First-principles data

r2SCAN+rVV10, harmonic gives rock-salt stannous telluride (space group Fm-3m, #225) (remark: negative for an imaginary frequency, though its stability isn't settled; without LO-TO splitting) a highest-frequency Γ mode without LO–TO splitting of -30 cm-1. Experiment gives SnTe (Fm-3m) a zone-centre TO phonon of 3.2 meV (rock salt, 4 K).

TASK predicts that Pr2Te4O11 (space group C2/c, #15) (using the r²SCAN-relaxed structure) (remark: 4f levels left out) has a computed band-gap energy of 4.6 eV.

LDA gives C14 HfMn2 a formation energy from the elements of -0.2 eV/atom. In the lab, it shows a formation enthalpy of -60.9 kJ/mol, or -0.2104 eV/atom (powder, high-temperature direct synthesis calorimetry).

PBE gives BaV6O11 (space group P63/mmc, #194) a V spin magnetic moment ms of 1.31 Bohr magnetons.

GLLB-SC gives orthorhombic germanium(II) sulfide (space group Pnma, #62) (r2SCAN+rVV10 optimized structure) a computed Eg (direct) of 1.92 eV. Measurements on it find a smallest direct gap of 1.7 eV (single crystal, 20 K, photoreflectance).

r2SCAN0 gives NaLuS2 (space group R-3m) a mean atomic volume of 22 Å^3/atom. When it is measured, the volume is 21.49 Å³/atom (293 K, diffraction).

PET-OMat (a learned potential that was trained on PBE), at its own relaxed structure and not DFT's predicts that MgCu2 Laves phase has a mean atomic volume of 14 Å^3/atom. When it is measured, the volume is 14.42 Å³/atom (diffraction).

vdW-DF3-opt2 predicts that Cs2CuCl4 (space group Pnma) has a formation energy from the elements of -1.6 eV/atom.

r2SCAN predicts that K2CuIn3Se6 (space group C2/c, #15) has a mean atomic volume of 29 Å^3/atom. In the lab, it shows a volume of 28.88 Å³/atom (293 K, diffraction).

AM05 gives RbSc(SeO3)2 (space group P63mc, #186) a mean atomic volume of 17 Å^3/atom. In experiments on RbSc(SeO3)2 (P63mc), the volume is 16.57 Å³/atom (298 K, diffraction).

MS2 gives pyrochlore Y2Ti2O7 (space group Fd-3m) (remark: without LO-TO splitting) a highest-frequency Γ mode without LO–TO splitting of 781 cm-1.

HSE06 gives xenotime yttrium(III) phosphate (space group I41/amd, #141) (remark: the highest polar mode's) a frequency of the q = 0 transverse optical mode of 1074 cm-1.

r2SCAN+D3 gives zinc-blende gallium(III) antimonide (space group F-43m, #216) a mean atomic volume of 28 Å^3/atom.

PBE0 predicts that Ba2B10O17 (space group P-1, #2) (remark: it relaxed far from the starting structure) has a computed band-gap energy of 8.3 eV.

BEEF-vdW predicts that zinc-blende ZnS (space group F-43m, #216) (remark: without LO-TO splitting) has a highest-frequency Γ mode without LO–TO splitting of 252 cm-1. In the lab, it shows a highest zone-centre phonon of 277.5 cm⁻¹ (16 K, Raman scattering).

optB86b-vdW gives rock-salt CsF (space group Fm-3m) a computed Eg (direct) of 5.74 eV.

PBE0 gives orthorhombic Fe7C3 (space group Pnma, #62) (remark: it relaxed far from the starting structure) a formation energy from the elements of 0.3 eV/atom.

revPBE predicts that hcp yttrium has a mean atomic volume of 34 Å^3/atom. In the lab, Y (P63/mmc) shows a volume of 33.01 Å³/atom (diffraction).

HSE06+D3 predicts that calcite CaCO3 (space group R-3c) has an electronic contribution to the dielectric constant of 2.55. Experimentally, it has an electronic permittivity of 2.17 (along c, infrared reflectance).

HSEsol gives B1 lead monoselenide a unit-cell parameter a of 6.095 Å. In the lab, PbSe (Fm-3m) shows a = 6.127 Å (NaCl type, 300 K).

r2SCAN+D3 predicts that tetragonal zircon bismuth vanadium tetraoxide has a computed Eg (direct) of 2.82 eV.

revPBE+D3 predicts that BaPd(IO3)4 (space group P1, #1) has a unit-cell parameter a of 5.785 Å, a length of lattice vector b of 7.342 Å, a c-axis length of 8.137 Å, an interaxial angle alpha of 105.36 °, an interaxial angle β of 94.56 ° and an interaxial angle gamma of 112.55 °.

vdW-DF-cx predicts that MnI2 (space group P-3m1) (remark: in its own antiferromagnetic order) has a magnetic moment of 0.0 μB per atom.

vdW-DF2 predicts that Fe2VSn (space group Fm-3m, #225) (remark: in its own antiferromagnetic order) has a magnetic moment of 0.0 μB per atom.